formula  symmetry  functional  result  experimental value
Sr$_{4}$Rh$_{2}$Zn$_{3}$  C2/m, monoclinic  r2SCAN meta-GGA  average Bader charge of Sr 1.08 e; average Bader charge of Rh -1.36 e; average Bader charge of Zn -0.53 e  -
SrTaO2N  Cc  HSE06 hybrid DFT  theoretical band gap 2.3 eV  SrTaO2N (tetragonal perovskite, I4/mcm): band gap = 2.1 eV (powder, diffuse reflectance)
Sr3Ni4P4  Immm  r2SCAN meta-GGA  Sr 4d contribution to N(E$_{F}$) in states per eV per Sr atom 0.29; Ni 3d contribution to N(E$_{F}$) in states per eV per Ni atom 0.82; P 3p contribution to N(E$_{F}$) in states per eV per P atom 0.41  -
MgRh2Ga4  P42/mnm  r2SCAN meta-GGA  electric field gradient V$_{zz}$ at Mg 2.84 ×10²¹ V/m²; asymmetry parameter of the electric field gradient at Mg 0.60; modulus of the magnesium nuclear quadrupole coupling e²Qq/h 13.7 MHz; highest pure quadrupole resonance frequency of magnesium 3.87 MHz; electric field gradient V$_{zz}$ at Rh 4.35 ×10²¹ V/m²; asymmetry parameter of the electric field gradient at Rh 0.87  -
La$_{2}$Au$_{6}$Al$_{3}$  R$\bar{3}$c, rhombohedral  r2SCAN meta-GGA  K$_{0}$ 112 GPa  -
Ti4Fe8GeSi3  R-3m  r2SCAN meta-GGA  valence-band hole effective mass within the ab plane 0.60 m_0; hole effective mass along the c axis 0.62 m_0  -
Na2TbScSe4  P2/m  r2SCAN shifted to the HSE06 gap  refractive index in the long-wavelength limit 2.42; electronic dielectric constant 5.88; n at 589 nm 2.62; optical birefringence (λ → ∞) 0.170; 589 nm birefringence 0.253; photon energy at which the direct absorption coefficient reaches 1 μm⁻¹ 3.10 eV  -
TiPt$_{6}$Zn  P4/mmm, tetragonal  r2SCAN meta-GGA  theoretical band gap 0.0 eV  -